crystal & space group & system & theory & remark & result & expt. \\
\hline
CsNaH4N2 & Pm & - & r2SCAN & - & heat of formation -0.36 eV per atom & - \\
SrThBr6 & R-3 & -1% biaxial strain in the (0001) plane & B1WC & - & computed smallest direct gap 5.486 eV & - \\
WZrTe4 & R3m & - & r2SCAN & - & electronic density of states near the Fermi level (within about 0.2 eV) 0.232 states/eV per atom & - \\
Mg5SeTe4 & I-4m2 & - & r²SCAN+D3(BJ) & - & volume per atom 31.6 Å³ per atom & - \\
RbAg2H2F & I4/mmm & - & PBEsol & doubtful: two programs disagree under PBEsol & orientationally averaged electronic relative permittivity ε_r,∞ 8.926; isotropically averaged refractive index n(λ → ∞) 2.988 & - \\
Zn3Se2Te & C222 & - & r2SCAN & - & lowest optical phonon frequency at Γ (imaginary shown as negative) 52.31 1/cm; Tr(κ_L)/3 at 300 K 3.962 W/(m·K); isotropic average of the lattice thermal conductivity tensor at 300 K in the absence of isotopic disorder 4.019 W/(m·K) & - \\
Hf2Ta3MoC6 & P-3m1 & - & SCAN & - & electronic density of states near the Fermi level (within about 0.4 eV) 0.319 states/eV per atom & - \\
Ga3AsBi2 & P3m1 & - & r2SCAN & metallic, and in good metals electrons carry most of the heat; the lattice part leaves out scattering by electrons, so may be too high & lowest optical phonon frequency at Γ (imaginary shown as negative) 30.67 1/cm; Tr(κ_L)/3 at 300 K 9.163 W/(m·K); phonon thermal conductivity perpendicular to the c-axis at 300 K 9.535 W/(m·K); isotropic average of the lattice thermal conductivity tensor at 300 K in the absence of isotopic disorder 9.223 W/(m·K) & - \\
Y3Ag2In & P4/mmm & - & optB86b-vdW & - & electronic density of states near the Fermi level (within about 0.4 eV) 0.855 states/eV per atom & - \\
La6As3P & Cm & - & MACE-MPA-0 (machine-learned potential) & - & bulk modulus 34 GPa & - \\
distrontium cuprate & Immm & +1% uniaxial strain along [001] & HSE06 & - & volume per atom 14.5 Å³ per atom & unstrained Sr2CuO3 (Immm): volume 14.54 Å³/atom (diffraction) \\
Ba2Sr2ZnCd & Amm2 & - & HSE06 & - & electronic density of states near the Fermi level (within about 0.4 eV) 0.835 states/eV per atom; polycrystalline shear modulus in the Voigt-Reuss-Hill approximation 11.02 GPa; VRH Young's modulus 26.70 GPa; max. Γ phonon freq. (computed cell) 102.9 1/cm; mixing energy relative to Ba4ZnCd and Sr4ZnCd in the Cmmm structure -0.568 meV atom⁻¹; Poisson's ratio ν_H in the Hill approximation 0.211 & - \\
MgSc2CAs & P4/mmm & on the lattice of MgSc2CSb & r2SCAN & - & electronic density of states near the Fermi level (within about 0.2 eV) 0.394 states/eV per atom; direction-averaged Drude plasma frequency 3.305 eV; free-carrier plasma energy in the ab plane 3.149 eV; bare c-axis plasma frequency ω_p,c 3.598 eV; ρ × λ (directional average) 20.54 10⁻¹⁶ Ω m²; ab-plane ρ × λ 21.33 10⁻¹⁶ Ω m² & - \\
HfZrPtSe6 & P3m1 & +1.12% shear strain between [11-20] and [1-100] & HSE06+D3(BJ) & - & E(ε) − E(0) 0.514 meV atom⁻¹; shear stress 0.639 GPa & - \\
NiNb & P21/m & - & vdW-DF-cx & - & lowest optical phonon frequency at Γ (imaginary shown as negative) 113.0 1/cm & - \\
Y6InBiO2 & Fm-3m & - & HSE06 & without LO-TO splitting & maximum zone-center phonon frequency (no LO-TO splitting) 359 1/cm & - \\